DFT results

DFT-PBE predicts that Tb2Fe11Ni6 (R-3m, No. 166) has a lattice constant a of 8.390 Å and a lattice parameter c of 12.32 Å.
In experiments on TaC (Fm-3m), a = 4.455 Å (rock-salt (B1), most probable value of several determinations) and the density is 14.4 g/cm³ (cubic, theoretical). DFT-PBE gives rock-salt TaC (Fm-3m) a lattice constant a of 4.478 Å, a calculated density of 14.27 g cm⁻³ and an average nearest-neighbor distance ⟨dNN⟩ of 2.239 Å.
In experiments on Rb2SnCl6 (Fm-3m), a = 10.137 Å (cubic, 293 K, X-ray diffraction). DFT-PBEsol predicts that vacancy-ordered double perovskite Rb2SnCl6 (Fm-3m) has a lattice constant a of 10.10 Å, a calculated density of 3.236 g cm⁻³, an average nearest-neighbor distance ⟨dNN⟩ of 2.696 Å, a shortest Cl–neighbor distance in the first coordination shell of 2.445 Å and a maximum distance from Cl to its first-shell neighbors of 2.445 Å.
DFT-PBE predicts that BeFeNi2 (P4/mmm, No. 123) (+0.75% biaxial strain in the (001) plane) has a lattice constant a of 2.546 Å, a lattice parameter c of 6.261 Å, a calculated density of 7.457 g cm⁻³, an average nearest-neighbor distance ⟨dNN⟩ of 2.324 Å, a shortest Fe–neighbor distance in the first coordination shell of 2.523 Å and a maximum distance from Fe to its first-shell neighbors of 2.546 Å.
Experimentally, unstrained SnBi4Te7 (hexagonal, tetradymite-like layered, P-3m1) has a = 4.393, c = 23.982 Å (XRD). rev-vdW-DF2 predicts that SnBi4Te7 (P-3m1, No. 164) (+0.75% biaxial strain in the (0001) plane) has a lattice constant a of 4.472 Å, a lattice parameter c of 23.93 Å, a calculated density of 7.405 g cm⁻³, an average nearest-neighbor distance ⟨dNN⟩ of 3.132 Å, a shortest Bi–neighbor distance in the first coordination shell of 3.094 Å and a maximum distance from Bi to its first-shell neighbors of 3.288 Å.
DFT-r2SCAN gives KMgYH6 (P3m1) a lattice constant a of 5.340 Å, a lattice parameter c of 3.887 Å, a calculated density of 2.740 g cm⁻³ and an average nearest-neighbor distance ⟨dNN⟩ of 2.020 Å.
As measured, unstrained IrO2 (P42/mnm) has a density of 11.7 g/cm³. As measured, unstrained IrO2 (rutile, P42/mnm) has a = 4.499, c = 3.153 Å (300 K, synchrotron powder XRD). DFT-PBE predicts that rutile iridium oxide (+0.5% biaxial strain in the (110) plane) has a lattice constant a of 4.534 Å, a lattice parameter c of 3.196 Å, a calculated density of 11.33 g cm⁻³, an average nearest-neighbor distance ⟨dNN⟩ of 1.980 Å, a shortest O–neighbor distance in the first coordination shell of 1.973 Å and a maximum distance from O to its first-shell neighbors of 2.018 Å.
DFT-PBE gives Na12Au2CuAgO8 (Amm2, No. 38) a lattice constant a of 4.627 Å, a b of 13.71 Å, a lattice parameter c of 13.85 Å, a calculated density of 3.662 g cm⁻³ and an average nearest-neighbor distance ⟨dNN⟩ of 2.145 Å.